Calculated properties

[DFT-PBE] MnFe2Ge [R-3m], -3% biaxial strain in the (0001) plane (remark: doubtful): density of states within about 0.4 eV of the Fermi level = 0.748 states/eV per atom, largest spin moment on one atom = 2.469 μB, energy relative to the unstrained cell = 32.25 meV/atom, mean in-plane stress, positive in tension = -15.64 GPa
[DFT-PBEsol] ZrNb5N6 [R32, no. 155], biaxially strained by +4.5% in the (10-10) plane, cell otherwise fixed (remark: doubtful: the average over energy may be far from the value at the Fermi level itself, and can even change the other way): density of states within about 0.4 eV of the Fermi level = 0.307 states/eV per atom
[DFT-PBEsol] SnSi11 [C222, no. 21], external pressure of 3 GPa: density of states within about 0.4 eV of the Fermi level = 0.359 states/eV per atom
[DFT-PBE] WTiMo2Te8 [Pm, no. 6]: density of states within about 0.4 eV of the Fermi level = 0.434 states/eV per atom
[DFT-PBEsol] InAgO [Cmme, no. 67]: density of states within about 0.4 eV of the Fermi level = 0.125 states/eV per atom
[TPSS] InAu2As2P [P3m1, no. 156]: density of states within about 0.4 eV of the Fermi level = 0.601 states/eV per atom
[revPBE] Ni2Co3AgAl6 [P-3m1, no. 164]: density of states within about 0.4 eV of the Fermi level = 0.618 states/eV per atom
[rSCAN] Hf7NbN8 [C2/m, no. 12]: density of states within about 0.4 eV of the Fermi level = 0.312 states/eV per atom
[MS2] TiNbC2 [Fd-3m, no. 227]: density of states within about 0.4 eV of the Fermi level = 0.309 states/eV per atom
[PBE+D3(BJ)] B2NP [P3m1, no. 156], external pressure of 1.5 GPa: density of states within about 0.4 eV of the Fermi level = 0.216 states/eV per atom
[rev-vdW-DF2] B6N5P [Cm], -0.8% biaxial strain in the (001) plane: density of states within about 0.4 eV of the Fermi level = 0.111 states/eV per atom, mean in-plane stress, positive in tension = -4.126 GPa
[DFT-PBEsol] HfNb7N8 [P2/m, no. 10]: density of states within about 0.4 eV of the Fermi level = 0.403 states/eV per atom
[DFT-PBEsol] VMo3Ge4Si4 [Imm2]: density of states within about 0.4 eV of the Fermi level = 0.288 states/eV per atom
[DFT (LDA)] CuMnSb [I-4m2, no. 119]: density of states within about 0.4 eV of the Fermi level = 0.321 states/eV per atom, largest spin moment on one atom = 4.332 μB [experimental value: CuMnSb (cubic half-Heusler, F-43m): ordered moment = 3.95 μB (for Mn)]
[DFT-PBE] MnFePd [I4mm], +2.4% shear strain between [001] and [100]: density of states within about 0.4 eV of the Fermi level = 1.152 states/eV per atom, energy relative to the unstrained cell = 2.368 meV/atom, shear stress = 2.393 GPa
[DFT-PBEsol] MgCo3Ni3Sn6 [Cmm2, no. 35], biaxially strained by +1.6% in the (001) plane, cell otherwise fixed: density of states within about 0.4 eV of the Fermi level = 0.623 states/eV per atom, spin polarisation near the Fermi level = -8.09 %, largest spin moment on one atom = 0.507 μB, energy relative to the unstrained cell = 6.865 meV/atom, mean in-plane stress, positive in tension = 4.338 GPa